First-principles data

Task: estimate the PET-MAD-S 1.6+D3(BJ) (machine-learned potential) result for BiLi2NbO6 [R3].
Answer: cell volume per atom 11 Å³ per atom

Q: What does PET-MAD-S 1.6 (machine-learned potential) give for TaVS5 [Pm] (at 3 GPa)?
A: The cell volume per atom is 20 Å³ per atom.

Q: What does PET-MAD-S 1.6 (machine-learned potential) give for theta-Al2Cu?
A: The cell volume per atom is 14 Å³ per atom.
Experimentally, Al2Cu (I4/mcm) has a volume of 14.96 Å³/atom (diffraction).

Task: estimate the SCAN result for GeSi [P6_3mc].
Answer: cell volume per atom 21 Å³ per atom

Task: estimate the GGA-PBEsol result for Au2Y [I4/mmm].
Answer: cell volume per atom 20 Å³ per atom

Q: What does GGA-PBE give for CdMgSe2 [P3m1]?
A: The cell volume per atom is 28 Å³ per atom.

Q: What does PET-OMat-S (machine-learned potential) give for Al6In [C2/m]?
A: The cell volume per atom is 18 Å³ per atom.

Task: estimate the LDA result for HgS2Zn [P3m1] (under biaxial strain of +3% in the (11-20) plane).
Answer: cell volume per atom 22 Å³ per atom

Task: estimate the LDA result for trimagnesium dibismuthide [Pn-3m].
Answer: cell volume per atom 31 Å³ per atom

Q: What does PBE+D3(BJ) give for K2BiSbF12 [Cmmm]?
A: The cell volume per atom is 18 Å³ per atom.

Task: estimate the rigid-ion Morse (force field) result for zinc metasilicate [R32] (under biaxial strain of +1% in the (0001) plane).
Answer: cell volume per atom 9 Å³ per atom
Measurements on unstrained ZnSiO3 (C2/c) find a volume of 11.05 Å³/atom (diffraction).

Task: estimate the GGA-PBEsol result for C5Hf2Mo2W [R-3m].
Answer: cell volume per atom 11 Å³ per atom

Q: What does r²SCAN give for Au8S [F-43m] (P = 2 GPa)?
A: The cell volume per atom is 19 Å³ per atom.

Task: estimate the GFN1-xTB (tight binding) result for Bi4GeSnTe8 [C2/m] (under biaxial strain of -1.5% in the (001) plane) (remark: doubtful: it relaxed to a cell whose proportions differ from the given one's by over 8%).
Answer: cell volume per atom 27 Å³ per atom

Task: estimate the PBE+U result for CdCr4O12Zn3 [Im-3].
Answer: cell volume per atom 10 Å³ per atom

Q: What does rev-vdW-DF2 give for ZnO [F-43m]?
A: The cell volume per atom is 12 Å³ per atom.
As measured, ZnO (P63mc) has a volume of 11.90 Å³/atom (293 K, diffraction).